{"formula": "wolframite-type ScNbO4", "sg": "P2/c", "xc": "HISS+SOC", "calculated E_gap [eV]": 6.0, "measured": "band gap = 4.8 eV (monoclinic wolframite-type, powder, UV-vis diffuse reflectance)"}
{"formula": "monoclinic Fr2Li3IBr4", "sg": "Cm, monoclinic", "xc": "SOGGA", "conduction-band effective mass [m₀]": 0.31}
{"formula": "cubic intermetallic HfPtZn2", "sg": "Fm-3m, cubic", "xc": "MACE-MPA-0 (machine-learned potential)", "cell volume per atom [Å^3/atom]": 16}
{"formula": "monoclinic PbAg2SiSTe3", "sg": "Cm, monoclinic", "xc": "DFT-r2SCAN", "calculated minimum direct band gap [eV]": 1.277}
{"formula": "triclinic In2AlGaSe4 (indium aluminum gallium selenide)", "sg": "P1, triclinic", "case": "-0.8% (001) biaxial strain", "xc": "DFT-HSE06", "calculated E_gap [eV]": 0.6}
{"formula": "ilmenite MgTiO3", "case": "-3.6% uniaxial deformation along [1-100]", "xc": "WC", "cell volume per atom [Å^3/atom]": 10, "measured": "unstrained MgTiO3 (R-3): volume = 10.25 Å³/atom (diffraction)"}
{"formula": "monoclinic intermetallic Ba4PtPd", "sg": "C2/m, monoclinic", "xc": "DFT-PBEsol", "formation enthalpy [eV/atom]": -0.5}
{"formula": "cubic intermetallic TaIrSn", "sg": "F-43m, cubic", "xc": "DFT-r2SCAN", "formation enthalpy [eV/atom]": -0.6}
{"formula": "hcp Al", "sg": "P63/mmc", "case": "+1.6% uniaxial strain along [0001]", "xc": "DFT-r2SCAN", "average lateral strain [%]": -0.512}
{"formula": "monoclinic Cs4Sn4BrCl11", "sg": "Pm, monoclinic", "xc": "r2SCAN+D3(BJ)", "conduction-band effective mass [m₀]": 0.91}
{"formula": "rhombohedral intermetallic LaIr", "sg": "R-3m, rhombohedral", "xc": "DFT-PBEsol", "remark": "doubtful", "mean carrier speed at the Fermi energy [10⁵ m/s]": 2.283}
{"formula": "cubic intermetallic ZrCr2Mn", "sg": "F-43m, cubic", "xc": "DFT-r2SCAN", "remark": "doubtful: a missing or small moment may come from starting with too little spin, or none", "formation enthalpy [eV/atom]": 0.4}
{"formula": "Ni2CuAl2", "sg": "P3m1", "xc": "DFT (LDA)", "formation enthalpy [eV/atom]": -0.4}
{"formula": "tetragonal CaPtN (calcium platinum nitride)", "sg": "P4/mmm, tetragonal", "xc": "DFT-HSE06", "remark": "doubtful: it includes the strain energy of another functional's geometry", "formation enthalpy [eV/atom]": -0.7}
{"formula": "tetragonal intermetallic Nb3IrNi2", "sg": "P4/mmm, tetragonal", "xc": "DFT-PBEsol", "cell volume per atom [Å^3/atom]": 14}
{"formula": "CuO", "sg": "F-43m", "case": "+2.4% uniaxial strain along [110], other dimensions held", "xc": "DFT-r2SCAN", "average nearest-neighbor distance [Å]": 1.948, "minimum first-shell distance around Cu [Å]": 1.948, "d_max from Cu to its first coordination shell [Å]": 1.949}